DFT results

w-BN
functional: PBEsol0
calculated smallest direct gap: 10.58 eV
observed: BN (hexagonal (layered), P63/mmc): smallest direct gap 6.42 eV (film, 300 K, photocurrent excitation spectroscopy)

MgZn4Se5 (R3m)
functional: PET-OMat-S (machine-learned potential)
shear modulus (Hill average): 24.28 GPa
Young's modulus (Hill average): 63.19 GPa
elastic constant C11: 91.76 GPa
elastic constant C12: 36.31 GPa
elastic constant C13: 30.44 GPa
elastic constant C33: 99.33 GPa

Zr2ScKO6 (No. 38)
functional: SevenNet-0 (machine-learned potential)
lowest optical phonon at the zone centre (negative if imaginary): -56.59 cm⁻¹

Zn3Mg2O5 (No. 44), +2% [100] uniaxial strain
functional: PBE+D3(BJ)
calculated smallest direct gap: 1.669 eV
observed: Zn0.6Mg0.4O (alloy, wurtzite, P63mc): optical gap 4.35 eV (film, 298 K, approximate, excitonic absorption edge, barrier layers, optical transmittance)

In2SSeTe (No. 160)
functional: LDA
formation energy: -0.45 eV per atom

Ru6ZrGe3Si3 (No. 187), using the ZrCo6Ge3Si3 cell parameters
functional: PW91
density of states within about 0.4 eV of the Fermi level: 0.741 states/eV per atom

ScLaO3 (No. 140), at p = 5 GPa
functional: PBE
calculated smallest direct gap: 3.271 eV
observed: ScLaO3 (Pnma) at ambient pressure: band gap 6.0 eV (onset of optical conductivity)

PtTe2, sheet, uniaxial ε = +1.5% along the shortest lattice translation
functional: PBE0@PBE
calculated band gap: 1.56 eV

FeTlCoO4 (No. 62)
functional: PBE+U
net magnetic moment: 0.29 μB per atom

AlGeSiO6 (No. 3), (001)-plane biaxial strain: -0.8%
functional: PBEsol
density of states within about 0.2 eV of the Fermi level: 0.752 states/eV per atom

Zr3S4 (No. 65), (100)-plane biaxial strain: -3%
functional: PBE
longest distance from Zr to its first shell of neighbours: 2.654 Å
strain normal to the (100) plane: 3.024 %

NbVO4 (No. 65)
functional: HSE06
largest spin moment on one atom: 1.406 μB

monoclinic ZrO2 (P21/c), -2% biaxial strain in the (001) plane
functional: PBEsol
mean electron effective mass: 1.48 electron masses

MgZn3O4 (P3m1)
functional: PBEsol
formation energy: -1.80 eV per atom

Ti2PbCaO6 (No. 123)
functional: SevenNet-l3i5 (machine-learned potential)
formation energy: -2.69 eV per atom

high quartz (SiO2)
functional: HSE06
calculated band gap: 7.48 eV
observed: SiO2 (phase not stated): band gap 8.8 eV (approximate value)

TiHfSr2O6 (No. 225), +2.4% equibiaxial strain in (111), other strain components zero
functional: PBE
mean electron effective mass: 0.68 electron masses

GeZn2O3 (No. 156)
functional: PBE
calculated smallest direct gap: 1.053 eV

MoW2S9 (No. 65)
functional: PBE
formation energy: -0.03 eV per atom

SnCdO3 (No. 155)
functional: r2SCAN+rVV10
remark: doubtful
hole mass (harmonic mean over directions): 1.649 m_e

BaNiWSnO6 (F-43m)
functional: SevenNet-l3i5 (machine-learned potential)
lowest optical phonon at the zone centre (negative if imaginary): -140.4 cm⁻¹

Nb4CN3 (No. 44), +2.4% [010] uniaxial strain
functional: PBEsol
volume: 10.9 Å³ per atom

Sc2ZnPb (P4/mmm)
functional: PBEsol
volume: 20.6 Å³ per atom

Nb2ScLiO6 (No. 123)
functional: PBE
formation energy: -2.42 eV per atom

Sn2CaBaO6 (No. 123)
functional: HSE03
calculated smallest direct gap: 3.563 eV

TaC (F-43m), +2.25% shear strain between [001] and [110]
functional: PBEsol
mean distance to the nearest neighbour: 2.069 Å
shortest distance from C to its first shell of neighbours: 2.069 Å
longest distance from C to its first shell of neighbours: 2.080 Å

VBaSe3 (No. 194), ISPIN = 1
functional: PBEsol
lattice constant a: 6.926 Å
lattice constant c: 5.662 Å
density: 6.003 g/cm³
mean distance to the nearest neighbour: 2.679 Å
observed: VBaSe3 (P63/mmc): a = 6.999, c = 5.862 Å (diffraction)

CuLi2RbO2 (No. 107)
functional: AM05
formation energy: -1.25 eV per atom

MoCu5 (P6322)
functional: r2SCAN
remark: doubtful: the average over energy may be far from the value at the Fermi level itself, and can even change the other way
density of states within about 0.4 eV of the Fermi level: 0.704 states/eV per atom

Ni2La2I (No. 187), (11-20)-plane biaxial strain: -2.25%
functional: MACE-MPA-0 (machine-learned potential)
energy relative to the unstrained cell: 4.233 meV/atom
mean in-plane stress, positive in tension: -1.136 GPa

HfZrPb2O6 (No. 123)
functional: PET-OMAD-S (machine-learned potential)
volume: 14.0 Å³ per atom

NiCoFe2 (No. 123)
functional: PBEsol
density of states within about 0.2 eV of the Fermi level: 1.179 states/eV per atom
mean Fermi velocity: 2.328 10⁵ m/s
spin polarisation near the Fermi level: -75.99 %
largest spin moment on one atom: 2.661 μB